Crystal  Space group  observed  Theory  Volume [Å³ per atom]
Ir₂MnO₄  Fd3̄m  -  r²SCAN+U  12.0
hafnium titanate  P2/c  -  HSE06  11.0
MoO3  P63  MoO3 (Pnma): volume = 12.69 Å³/atom (diffraction)  r²SCAN+U  12.2
D03 CoFe₃  -  -  r²SCAN  11.4
BiHfVO6  P21212  -  r²SCAN  12.8
PtHg2  P4/mmm  volume = 21.33 Å³/atom (diffraction)  PBEsol  21.8
Nb₂Ti  Fmmm  -  r²SCAN+rVV10  17.6
Mo₃O₇F₂  Amm2  -  r²SCAN  14.1
VTiC₂  P3̄m1  -  r²SCAN  9.5
NbKO₂F₂  Ama2  -  r²SCAN  15.6
BeMgSe₂  I4̄2d  -  HSE06  21.3
Li4Y2Zr3N7  P-3m1  -  r²SCAN  11.4